formula, symmetry, system, experiment, theory, result
PbZnTe2, No. 140, P = 4 GPa, -, PBE, cell length a 7.805 Å; cell length c 6.987 Å; density ρ 8.236 g/cm³; ⟨d_NN⟩ 2.851 Å; shortest center-to-vertex distance in the Te coordination polyhedron 2.686 Å; longest Te–X distance (X = first-shell neighbor) 2.686 Å
RbLaS2, No. 166, -, "a = 4.292, c = 22.89 Å (Guinier powder diffraction)", PBE, cell length a 4.325 Å; cell length c 23.05 Å; density ρ 3.850 g/cm³; ⟨d_NN⟩ 3.044 Å; shortest center-to-vertex distance in the La coordination polyhedron 2.921 Å; longest La–X distance (X = first-shell neighbor) 2.921 Å
WMoC2, P63/mmc, +1.5% biaxial strain in the (0001) plane, "unstrained WMoC2 (hexagonal P6_3/mmc, P63/mmc): a = 2.907, c = 11.372 Å (ceramic, X-ray diffraction)", PBEsol, cell length a 2.940 Å; cell length c 11.27 Å; density ρ 11.96 g/cm³; ⟨d_NN⟩ 2.199 Å; shortest center-to-vertex distance in the W coordination polyhedron 2.218 Å; longest W–X distance (X = first-shell neighbor) 2.218 Å
monoclinic WO3, P21/c, +3% biaxial strain in the (001) plane, "WO3 (monoclinic, P21/c): a = 7.297, b = 7.528, c = 7.68 Å (powder, P21/n setting, XRD Rietveld refinement, on the paper's own axes); unstrained WO3 (P21/c): density = 7.16 g/cm³ (specific gravity)", PBE, cell length a 7.974 Å; unit-cell edge length b 7.779 Å; cell length c 7.536 Å; density ρ 6.588 g/cm³; ⟨d_NN⟩ 1.819 Å; shortest center-to-vertex distance in the O coordination polyhedron 1.781 Å
MgSc7, P-6m2, +1.2% biaxial strain in the (0001) plane, -, LDA, cell length a 6.486 Å; cell length c 4.987 Å; density ρ 3.098 g/cm³; ⟨d_NN⟩ 3.112 Å; shortest center-to-vertex distance in the Mg coordination polyhedron 3.131 Å; longest Mg–X distance (X = first-shell neighbor) 3.243 Å
orthorhombic AgF2, -, -3% [100] uniaxial strain, "AgF2 (Pbca): a = 5.073, b = 5.529, c = 5.813 Å (diffraction, on the paper's own axes); unstrained AgF2 (orthorhombic, Pbca): density = 5.942 g/cm³", r²SCAN+D3(BJ), cell length a 5.042 Å; unit-cell edge length b 5.699 Å; density ρ 5.963 g/cm³; ⟨d_NN⟩ 2.086 Å; shortest center-to-vertex distance in the F coordination polyhedron 2.086 Å; longest F–X distance (X = first-shell neighbor) 2.090 Å
monoclinic In2Ge2O7, -, -, "a = 6.647, b = 8.773, c = 4.918 Å (300 K, X-ray diffraction, on the paper's own axes)", PBE, cell length a 6.764 Å; unit-cell edge length b 8.972 Å; cell length c 5.009 Å; density ρ 5.448 g/cm³; ⟨d_NN⟩ 1.838 Å; β (conventional cell) 102.5 degrees
beta-GaSe, No. 194, -0.75% (0001) biaxial strain, "unstrained GaSe (P63/mmc): a = 3.749, c = 15.907 Å; unstrained GaSe (hexagonal, P63/mmc): density = 5.03 g/cm³", PBE+D3(BJ), cell length a 3.748 Å; cell length c 16.03 Å; density ρ 5.065 g/cm³; ⟨d_NN⟩ 2.462 Å; shortest center-to-vertex distance in the Ga coordination polyhedron 2.450 Å; longest Ga–X distance (X = first-shell neighbor) 2.474 Å
LiCd5O3F5, R3m, +0.5% biaxial strain in the (0001) plane, -, PBEsol, cell length a 6.730 Å; cell length c 16.02 Å; density ρ 5.644 g/cm³; ⟨d_NN⟩ 2.151 Å; shortest center-to-vertex distance in the O coordination polyhedron 2.136 Å; longest O–X distance (X = first-shell neighbor) 2.243 Å
Sc2GaAl, No. 65, +0.8% (100) biaxial strain, -, PBE, cell length a 6.227 Å; unit-cell edge length b 7.828 Å; cell length c 3.170 Å; density ρ 4.011 g/cm³; ⟨d_NN⟩ 2.961 Å; shortest center-to-vertex distance in the Ga coordination polyhedron 2.961 Å
Cd5Hg3S4Se4, No. 160, -, -, PBE, cell length a 4.307 Å; cell length c 84.51 Å; density ρ 5.900 g/cm³; ⟨d_NN⟩ 2.619 Å
HfTi3O8, No. 12, +4.5% (100) biaxial strain, -, PBEsol, cell length a 8.769 Å; unit-cell edge length b 6.299 Å; cell length c 4.863 Å; density ρ 5.565 g/cm³; ⟨d_NN⟩ 1.992 Å; shortest center-to-vertex distance in the Ti coordination polyhedron 1.973 Å
In3B3P5As, No. 156, -1% [0001] uniaxial strain, -, PBE, cell length a 3.705 Å; cell length c 18.95 Å; density ρ 4.473 g/cm³; ⟨d_NN⟩ 2.187 Å; shortest center-to-vertex distance in the P coordination polyhedron 1.952 Å; longest P–X distance (X = first-shell neighbor) 2.476 Å
HfTiGeSi3, No. 5, -0.5% [100] uniaxial strain, -, PBEsol, cell length a 4.913 Å; unit-cell edge length b 8.447 Å; cell length c 5.020 Å; density ρ 7.000 g/cm³; ⟨d_NN⟩ 2.595 Å; shortest center-to-vertex distance in the Ge coordination polyhedron 2.590 Å
fcc Li, -, -, "a = 4.4 Å (fcc, 78 K, cold worked), density = 0.5445 g/cm³ (ccp, 78 K)", PBEsol, cell length a 4.325 Å; density ρ 0.570 g/cm³; ⟨d_NN⟩ 3.058 Å; minimum distance from Li to any other atom 3.058 Å
GePb3C3Sn, No. 25, -, -, r2SCAN, cell length a 3.788 Å; unit-cell edge length b 7.923 Å; cell length c 5.522 Å; density ρ 8.506 g/cm³; ⟨d_NN⟩ 2.330 Å; shortest center-to-vertex distance in the Sn coordination polyhedron 2.238 Å
Fe4Co, No. 69, +2% (001) biaxial strain, -, PBEsol, cell length a 2.850 Å; unit-cell edge length b 4.044 Å; cell length c 19.53 Å; density ρ 8.329 g/cm³; ⟨d_NN⟩ 2.414 Å; shortest center-to-vertex distance in the Co coordination polyhedron 2.406 Å
δ-AuSn, P63/mmc, -, "a = 4.32, c = 5.53 Å (NiAs type), density = 11.6 g/cm³ (NiAs type)", r2SCAN, cell length a 4.359 Å; cell length c 5.600 Å; density ρ 11.38 g/cm³; ⟨d_NN⟩ 2.840 Å; shortest center-to-vertex distance in the Au coordination polyhedron 2.800 Å; longest Au–X distance (X = first-shell neighbor) 2.880 Å
Y3Fe2In7, No. 166, -, -, PBE, cell length a 5.931 Å; cell length c 27.45 Å
Bi2RuFeO6, No. 146, -, -, r2SCAN, cell length a 5.626 Å; cell length c 13.71 Å; density ρ 8.891 g/cm³; ⟨d_NN⟩ 2.079 Å; shortest center-to-vertex distance in the Fe coordination polyhedron 1.975 Å; longest Fe–X distance (X = first-shell neighbor) 2.121 Å
Fe2SeTe, No. 187, -, -, PBEsol, cell length a 3.880 Å; density ρ 8.213 g/cm³; ⟨d_NN⟩ 2.454 Å
Ga-II, No. 220, -0.5% (111) biaxial strain, "unstrained Ga (orthorhombic, Cmce): density = 5.904 g/cm³", r2SCAN, cell length a 5.971 Å; density ρ 6.528 g/cm³; ⟨d_NN⟩ 2.783 Å; shortest center-to-vertex distance in the Ga coordination polyhedron 2.783 Å; longest Ga–X distance (X = first-shell neighbor) 2.800 Å; perpendicular strain ε_⊥ along the (111) normal 0.583 %
PtSnV2Se8, No. 156, -1% (0001) biaxial strain, -, rev-vdW-DF2, cell length a 3.611 Å; cell length c 23.25 Å; density ρ 6.625 g/cm³; ⟨d_NN⟩ 2.565 Å; shortest center-to-vertex distance in the Se coordination polyhedron 2.500 Å; longest Se–X distance (X = first-shell neighbor) 2.683 Å
hexagonal Laves phase ZrOs2, -, -, "a = 5.19, c = 8.53 Å (C14)", r2SCAN, cell length a 5.199 Å; cell length c 8.582 Å; density ρ 15.59 g/cm³; ⟨d_NN⟩ 2.708 Å; shortest center-to-vertex distance in the Os coordination polyhedron 2.508 Å; longest Os–X distance (X = first-shell neighbor) 3.083 Å
W2AuAl5, No. 123, P = 5 GPa, -, PBE, cell length a 3.855 Å; cell length c 8.188 Å; density ρ 9.549 g/cm³; ⟨d_NN⟩ 2.726 Å; shortest center-to-vertex distance in the Al coordination polyhedron 2.726 Å; longest Al–X distance (X = first-shell neighbor) 2.837 Å
CrTaO4, No. 31, ferromagnetic order, -, PBEsol, cell length a 3.032 Å; unit-cell edge length b 9.926 Å; cell length c 4.704 Å; density ρ 6.967 g/cm³; ⟨d_NN⟩ 1.907 Å
AlTaO4, Pbcn, -, "a = 4.473, b = 11.308, c = 4.775 Å (diffraction, on the paper's own axes), density = 7.47 g/cm³ (alumotantite)", PBEsol, cell length a 4.474 Å; unit-cell edge length b 11.30 Å; cell length c 4.767 Å; density ρ 7.495 g/cm³; ⟨d_NN⟩ 1.891 Å; minimum distance from Al to any other atom 1.878 Å
CoNi2B3, No. 12, P = 3 GPa, -, r2SCAN, cell length a 7.222 Å; unit-cell edge length b 2.890 Å; cell length c 8.883 Å; density ρ 7.479 g/cm³; ⟨d_NN⟩ 1.922 Å; shortest center-to-vertex distance in the B coordination polyhedron 1.772 Å
Ni2GeSi, Pmc21, -, -, PBE, cell length a 3.415 Å; unit-cell edge length b 5.747 Å; cell length c 5.294 Å; density ρ 6.972 g/cm³; ⟨d_NN⟩ 2.319 Å
Fe2SSe, No. 21, -, -, PBE, cell length a 5.383 Å; unit-cell edge length b 5.453 Å; cell length c 5.139 Å; density ρ 4.903 g/cm³; ⟨d_NN⟩ 2.269 Å
Sb2Se2Te, No. 166, +2% (0001) biaxial strain, "unstrained Sb2Se2Te (hexagonal, R-3m): a = 4.12, c = 29.5 Å (single crystal, approximate, end of single-phase solid solution range)", PBE+D3(BJ), cell length a 4.191 Å; cell length c 27.95 Å; density ρ 6.199 g/cm³; ⟨d_NN⟩ 2.899 Å; shortest center-to-vertex distance in the Te coordination polyhedron 3.149 Å; longest Te–X distance (X = first-shell neighbor) 3.149 Å
In2GaAs2Sb, No. 164, -1.6% (0001) biaxial strain, -, PBE, cell length a 3.933 Å; cell length c 10.62 Å; density ρ 6.662 g/cm³; ⟨d_NN⟩ 2.822 Å; shortest center-to-vertex distance in the Ga coordination polyhedron 2.724 Å; longest Ga–X distance (X = first-shell neighbor) 2.724 Å